With BEEF-vdW, with its ensemble's spread, we obtain for hexagonal Mn5Si3 (P6_3/mcm, no. 193) an E_form of -0.38 eV atom⁻¹. In the lab, it shows a formation enthalpy of -242 kJ/mol (298 K).

With r2SCAN meta-GGA, we obtain for rock-salt RbI an a of 7.415 Å. When it is measured, a = 7.341 Å (rock-salt).

With vdW-DF2, we obtain for W (Im-3m) an a of 3.241 Å. In experiments on W (Im-3m), a = 3.17 Å (bcc, 298 K).

With vdW-DF2, we obtain for orthorhombic I (Cmce, no. 64) a theoretical band gap Eg of 0.83 eV. In experiments on I (Cmce), the band gap is 1.3 eV.

Calculations on cubic InAs (F-43m, no. 216) with PBE0 yield a polycrystalline shear modulus G of 30.7 GPa, an E_iso of 78.6 GPa, a polycrystalline Poisson's ratio ν of 0.280, a second-order elastic constant C11 of 87.1 GPa, a second-order elastic constant C12 of 45.9 GPa and a second-order elastic constant C13 of 45.9 GPa. Measurements on it find a shear modulus of 30.5 GPa (isotropic average), a Young's modulus of 74 GPa, a Poisson's ratio of 0.282 (isotropic average of measured elastic constants), a C11 of 83.29 GPa (single crystal, 293 K) and a C12 of 45.3 GPa (cubic ZnS structure).

With PBE0, we obtain for FeV2O4 (Fd-3m, no. 227) a polycrystalline shear modulus G of 59.6 GPa, an E_iso of 161 GPa and a polycrystalline Poisson's ratio ν of 0.353.

Calculations on tetragonal CsPb2Br5 with r²SCAN, Reuss's bound, as under hydrostatic pressure yield a bulk elastic modulus of 13 GPa. When it is measured, the bulk modulus is 11.5 GPa (tetragonal layered, high-pressure diffraction).

Calculations on rock-salt EuTe (Fm-3m) with optB86b-vdW yield a net magnetization of 3.50 μB/atom.

With r²SCANh, we obtain for zinc-blende ZnS (F-43m) a polycrystalline shear modulus G of 36.0 GPa, an E_iso of 93.8 GPa, a polycrystalline Poisson's ratio ν of 0.303, a second-order elastic constant C11 of 108 GPa, a second-order elastic constant C12 of 64.9 GPa and a second-order elastic constant C13 of 64.9 GPa. As measured, ZnS (F-43m) has a shear modulus of 32.3 GPa (sphalerite, isotropic polycrystalline average), a Young's modulus of 74 GPa (polycrystal, standard CVD), a Poisson's ratio of 0.32 (polycrystal, 293 K, multispectral grade), a C11 of 104 GPa (cubic, single crystal) and a C12 of 66.6 GPa (zincblende).

With DFT-LDA, we obtain for B2 TiOs (Pm-3m) a volume per atom of 14.0 Å^3/atom. In the lab, it shows a volume of 14.47 Å³/atom (diffraction).

Calculations on geikielite (MgTiO3) (R-3) with r²SCAN+D4 (remark: without LO-TO splitting) yield a highest Γ-point phonon frequency of 722 cm-1. In the lab, it shows a highest zone-centre phonon of 714 cm⁻¹ (powder, 293 K, Raman spectroscopy).

With HSE06 with spin-orbit coupling, we obtain for wolframite-type InTaO4 (based on the r2SCAN crystal structure) a theoretical band gap Eg of 5.32 eV.

Calculations on L12 ScPt3 (Pm-3m, no. 221) with HSE06 hybrid DFT yield a volume per atom of 15.6 Å^3/atom. Measurements on ScPt3 (Pm-3m) find a volume of 15.45 Å³/atom (diffraction).

With r2SCAN meta-GGA, we obtain for C49 ZrSi2 an E_form of -0.66 eV atom⁻¹. Measurements on it find a formation enthalpy of -162 kJ/mol.

Calculations on Ba3Er2P4S16 (Pbcn, no. 60) with optB88-vdW yield an a of 19.113 Å, a b-axis length of 10.257 Å and a cell parameter along the c axis of 12.614 Å. When it is measured, a = 19.078, b = 10.241, c = 12.568 Å (293 K, diffraction, on the paper's own axes).

Calculations on CoSb3 (Im-3) with r²SCAN+D3 yield a polycrystalline shear modulus G of 68.2 GPa, an E_iso of 166 GPa, a polycrystalline Poisson's ratio ν of 0.214, a second-order elastic constant C11 of 210 GPa, a second-order elastic constant C12 of 39.9 GPa and a second-order elastic constant C13 of 39.9 GPa. Measurements on it find a shear modulus of 60 GPa (skutterudite, 298 K, 99% dense), a Young's modulus of 148 GPa (ultrasound and nanoindentation) and a Poisson's ratio of 0.23 (skutterudite, 298 K, 99% dense).

Calculations on HgCdSBr (Cmmm) with rVV10 yield a theoretical band gap Eg of 0.00 eV. In the lab, HgCdSBr (orthorhombic) shows a band gap of 2.41 eV.

Calculations on rock-salt RbCl (Fm-3m, no. 225) with BLYP (remark: of the electrons alone, at long wavelengths) yield an optical index n of 1.49 and a birefringence Δn of 0.000. Experiment gives it a refractive index of 1.4936 (cubic, at 589 nm).

With DFT (PBEsol), we obtain for RuSe2 (Pa-3, no. 205) a volume per atom of 17.3 Å^3/atom. As measured, it has a volume of 17.42 Å³/atom (diffraction).

Calculations on NaCaB5O6(OH)6·5H2O (P-1, no. 2) with r2SCAN meta-GGA yield a polycrystalline shear modulus G of 18.7 GPa, an E_iso of 48.4 GPa, a polycrystalline Poisson's ratio ν of 0.293, a second-order elastic constant C11 of 81.8 GPa, a second-order elastic constant C12 of 18.8 GPa and a second-order elastic constant C13 of 20.2 GPa.

With HSE06 hybrid DFT, we obtain for Cs2AgInCl6 double perovskite (Fm-3m, no. 225) an E_form of -1.53 eV atom⁻¹.

With revPBE, we obtain for L12 FeNi3 (Pm-3m, no. 221) a second-order elastic constant C33 of 260 GPa, a second-order elastic constant C44 of 125 GPa and a second-order elastic constant C66 of 125 GPa. In experiments on it, the C44 is 123 GPa (rectangular parallelepiped resonance).

Calculations on B2 CsI with HSE06+D3 yield a total (electronic + ionic) dielectric constant of 6.5. Measurements on CsI (Pm-3m) find a static permittivity of 6.54 (290 K).

Calculations on Bi2WO6 (Pca2_1, no. 29) with vdW-DF3-opt2 yield an E_form of -1.88 eV atom⁻¹. In the lab, it shows a formation enthalpy of -1441 kJ/mol (oxide-melt solution calorimetry).

Calculations on UO2 (Fm-3m) with vdW-DF3-opt2 yield a polycrystalline shear modulus G of 94.6 GPa, an E_iso of 247 GPa, a polycrystalline Poisson's ratio ν of 0.307, a second-order elastic constant C11 of 387 GPa, a second-order elastic constant C12 of 126 GPa and a second-order elastic constant C13 of 126 GPa. When UO2 (Fm-3m) is measured, the shear modulus is 83.1 GPa, the Young's modulus is 230 GPa (cubic, polycrystal, 293 K), the Poisson's ratio is 0.324 (fluorite, 296 K, Hill average of measured single-crystal constants, ultrasonic pulse), the C11 is 389 GPa (uraninite, 298 K) and the C12 is 121 GPa (fluorite, single crystal).

Calculations on CsCl-type PdAl with vdW-DF-cx yield an a of 3.050 Å. Experimentally, it has a = 3.049 Å (CsCl type, phase stable above 1128 K).

Calculations on alpha-Li2IrO3 (C2/m, no. 12) with optB86b-vdW yield an E_form of -1.52 eV atom⁻¹.

With rVV10, we obtain for K3NaSn3Se8 (P4/nbm, no. 125) an a of 8.170 Å and a cell parameter along the c axis of 13.885 Å.

Calculations on phenakite-type Li2MoO4 with vdW-DF2 yield a volume per atom of 14.1 Å^3/atom. In the lab, it shows a volume of 13.49 Å³/atom (150 K, diffraction).

With vdW-DF-cx, we obtain for Co2SiO4 (Pnma) (remark: in its own antiferromagnetic order) a net magnetization of 0.00 μB/atom.

With AM05, we obtain for Heusler Ni2MnSn (Fm-3m, no. 225) a net magnetization of 1.00 μB/atom. In experiments on Ni2MnSn (Fm-3m), the saturation moment per atom is 0.97 μB (low-temperature magnetization).

With HSEsol, we obtain for orthorhombic La4Ni3O10 (Cmce, no. 64) a theoretical band gap Eg of 0.00 eV.